DFT results

Ta4NiCo [I422] by GGA-PBEsol -> crystal density 15.39 g/cm³, ⟨d_NN⟩ 2.543 Å, a-axis length 6.110 Å, lattice constant c 4.865 Å, ⟨d_NN⟩ (Ni site, 10-fold coordination) 2.565 Å
Sc6NiRu2Ir3 [C2/m] by r²SCAN -> crystal density 9.398 g/cm³, ⟨d_NN⟩ 2.760 Å, a-axis length 9.022 Å, length of lattice vector b 6.418 Å, lattice constant c 7.128 Å, ∠(a, c) of the conventional cell 108.6 degrees
Mo [Fddd] by r²SCAN -> crystal density 10.02 g/cm³, ⟨d_NN⟩ 2.639 Å, a-axis length 2.639 Å, length of lattice vector b 5.429 Å, lattice constant c 8.882 Å, ⟨d_NN⟩ (Mo site, 10-fold coordination) 2.809 Å; vs measured: Mo (bcc, Im-3m): density = 10.2 g/cm³ (298 K)
MgY2Zn [P4/mmm] by GGA-PBEsol -> crystal density 4.586 g/cm³, ⟨d_NN⟩ 3.101 Å, a-axis length 3.563 Å, lattice constant c 7.630 Å, ⟨d_NN⟩ (Y site, 13-fold coordination) 3.305 Å
GeSnS3Se [Pm] by r²SCAN+D3(BJ) -> crystal density 4.585 g/cm³, ⟨d_NN⟩ 2.477 Å, a-axis length 5.973 Å, length of lattice vector b 3.578 Å, lattice constant c 6.211 Å, ∠(a, c) of the conventional cell 90.67 degrees
GeHgSeTe [P-6m2] by r²SCAN+rVV10 -> crystal density 5.823 g/cm³, ⟨d_NN⟩ 2.741 Å, a-axis length 4.666 Å, lattice constant c 14.52 Å, ⟨d_NN⟩ (Ge site, 4-fold coordination) 2.801 Å
Li3LaBi2 [P-3m1] by GGA-PBEsol -> crystal density 6.754 g/cm³, ⟨d_NN⟩ 2.908 Å, a-axis length 4.687 Å, lattice constant c 7.466 Å, ⟨d_NN⟩ (La site, 14-fold coordination) 3.574 Å; vs measured: a = 4.701, c = 7.543 Å (200 K, diffraction)
CSi2Ge3 [Imm2] by r²SCAN -> crystal density 4.430 g/cm³, ⟨d_NN⟩ 2.141 Å, a-axis length 3.681 Å, length of lattice vector b 11.12 Å, lattice constant c 5.240 Å, ⟨d_NN⟩ (C site, 4-fold coordination) 2.068 Å
LaScSe2O2 [Aea2] by r²SCAN -> crystal density 5.518 g/cm³, ⟨d_NN⟩ 2.178 Å, a-axis length 5.871 Å, length of lattice vector b 5.970 Å, lattice constant c 12.84 Å, avg. distance from Sc to its 4 NNs 2.361 Å
MoAl [Pmma] by r²SCAN -> crystal density 6.734 g/cm³, ⟨d_NN⟩ 2.698 Å, a-axis length 4.533 Å, length of lattice vector b 2.717 Å, lattice constant c 4.922 Å, ⟨d_NN⟩ (Al site, 12-fold coordination) 2.782 Å
Nb4RuAlC2 [P-6m2] by r²SCAN -> crystal density 7.660 g/cm³, ⟨d_NN⟩ 2.340 Å, a-axis length 3.091 Å, lattice constant c 13.72 Å, ⟨d_NN⟩ (Nb site, 3-fold coordination) 2.182 Å
Pd3Cd [Pm-3m] by r²SCAN -> crystal density 11.31 g/cm³, ⟨d_NN⟩ 2.819 Å, a-axis length 3.987 Å, ⟨d_NN⟩ (Cd site, 12-fold coordination) 2.819 Å